DFT results

PBE+D3(BJ) gives MgZn2O3 (Cmc21, orthorhombic) an electron band mass of 0.23 m_0.

PBE gives Lu2ZnS4 (Fd-3m, cubic) (remark: doubtful) an average electronic part of the relative permittivity of 6.397 and a static refractive index n(0) averaged over directions of 2.529.

r²SCAN predicts that HfTa2WC4 (R3m, rhombohedral) (-3% biaxial strain in (0001), no Poisson relaxation) has a density of states within about 0.4 eV of the Fermi energy of 0.275 states/eV per atom, a strain energy of 53.30 meV atom⁻¹ and an avg. in-plane stress (+ = tension) of -26.96 GPa.

PET-OMAD-S (machine-learned potential) predicts that hexagonal Mg2Ni ((10-10) in-plane biaxial strain of -1.2%) has a strain energy of 2.032 meV atom⁻¹ and an avg. in-plane stress (+ = tension) of -1.650 GPa.

LDA predicts that GaCu2InO4 (C2/m, monoclinic) has an electron band mass of 0.45 m_0.

HSE06 gives Na6SnWO8 (P2, monoclinic) a calculated lowest direct bandgap of 4.165 eV.

SCAN gives Ti4VCN4 (R3m) an average volume per atom of 9.4 A^3/atom.

PBE gives TaAs (I41md) a lattice constant a of 3.465 angstrom, a cell length c of 11.75 angstrom, a crystallographic density Dx of 12.05 g cm⁻³, a mean NN distance of 2.624 angstrom and a minimum pair distance r_min around Ta sites of 2.624 angstrom. As measured, TaAs (I41md) has a = 3.431, c = 11.625 Å.

r²SCAN gives WC-type molybdenum monophosphide ((0001) in-plane biaxial strain of -2.4%) a density of states within about 0.2 eV of the Fermi energy of 0.335 states/eV per atom, a ⟨vF⟩ of 6.968 10⁵ m/s, a strain energy of 21.71 meV atom⁻¹ and an avg. in-plane stress (+ = tension) of -10.31 GPa.

PBE predicts that CaCdAsBr (P-6m2) (remark: doubtful) has a c44 of 9.68 GPa, a ν (Hill average) of 0.363, a vL (polycrystal) of 3.466 km/s, a polycrystalline transverse sound velocity of 1.608 km/s and a Debye temperature from elastic constants of 169.8 K.

r2SCAN+rVV10 gives GeSiBi2Cl2 (Pmm2, orthorhombic) (remark: doubtful) a density of states within about 0.2 eV of the Fermi energy of 0.301 states/eV per atom.

PBEsol predicts that KAs4O6I (P6/mmm, hexagonal) (+1.5% biaxial strain in (0001), no Poisson relaxation) has an electron band mass of 0.36 m_0.

PBE predicts that a two-dimensional structure of Bi2Se2Te has an IP of 5.96 eV.

PBE+D3(BJ) predicts that Mo4SSe4Te3 (P3m1, trigonal) ((0001) in-plane biaxial strain of +3%) has a lowest optical-branch frequency at the BZ center (negative for an imaginary mode) of 18.18 cm⁻¹.

PBE predicts that In3GaTe4 (I422) (+3% biaxial strain in the (001) plane) has a lattice constant a of 8.705 angstrom, a cell length c of 7.080 angstrom, a crystallographic density Dx of 5.723 g cm⁻³, a mean NN distance of 3.024 angstrom, a distance from indium to the closest atom in its first coordination shell of 2.853 angstrom and a longest In–neighbour distance in the first coordination sphere of 3.649 angstrom.

PBE predicts that C15b Laves phase MgCu4Sn (uniaxial [110] strain of -0.75%) has a strain energy of 0.402 meV atom⁻¹ and an applied uniaxial stress (σ > 0 for tension) of -1.010 GPa.

PBE predicts that Mo3N2 (R-3m) has an average volume per atom of 11.4 A^3/atom.

LDA gives SnZnO2 (P21/m) an average volume per atom of 14.4 A^3/atom.

PBE gives BaNaAl8 (Cmmm, orthorhombic) an average volume per atom of 22.6 A^3/atom.

MACE-MPA-0+D3(BJ) (machine-learned potential) gives LiAsBr4 (C2/m, monoclinic) an average volume per atom of 26.6 A^3/atom.

revPBE predicts that MoReS2Se2 (P3m1, trigonal) has a density of states within about 0.2 eV of the Fermi energy of 0.480 states/eV per atom.

r²SCAN predicts that NaPtFeO3 (Fddd) has a magnetic moment of 0.00 μ_B/atom.

GW (G0W0 from PBE) gives wurtzite carborundum ([1-100]–[0001] shear strain: +1.5%) a calculated lowest direct bandgap of 4.988 eV. Experiment gives unstrained SiC (cubic, F-43m) a smallest direct gap of 6.0 eV (300 K).

SevenNet-0 (machine-learned potential) gives MgZnSe2 (Cm, monoclinic) a heat of formation of -0.97 eV per atom.

PBE+D3 gives CsPbHBr2 (P4/mmm, tetragonal) an average volume per atom of 34.8 A^3/atom.

revPBE+D3 predicts that BaAl2B2O7 (R32, rhombohedral) ((0001) in-plane biaxial strain of -1.5%) (remark: doubtful) has a direction-averaged hole mass mh (harmonic mean) of 5.532 m_0.

PET-MAD-S 1.6 (machine-learned potential) predicts that Na2TlBC2 (P-6m2, hexagonal) has a heat of formation of 1.07 eV per atom.

rev-vdW-DF2 gives Al4HfC4 (P-3m1, trigonal) a density of states within about 0.4 eV of the Fermi energy of 0.108 states/eV per atom.

PBEsol gives tetragonal BaTiO3 (P4mm) (+1% uniaxial strain along [001]) an average volume per atom of 12.9 A^3/atom. When unstrained BaTiO3 (P4mm) is measured, the volume is 12.81 Å³/atom (298 K, diffraction).

LDA predicts that Pb3S2Se (P-3m1, trigonal) ((0001) in-plane biaxial strain of +1.6%) has an average volume per atom of 26.2 A^3/atom.

PBE predicts that Cs4DyV3S9 (R3, rhombohedral) has a lattice constant a of 13.72 angstrom and a cell length c of 9.165 angstrom.

r²SCAN predicts that In2GaAlN4 (Cm, monoclinic) has a crystallographic density Dx of 6.071 g cm⁻³, a mean NN distance of 1.976 angstrom, a lattice constant a of 11.02 angstrom, a cell parameter along the b axis of 3.314 angstrom, a cell length c of 5.813 angstrom and a lattice parameter β (conventional cell) of 99.88 deg.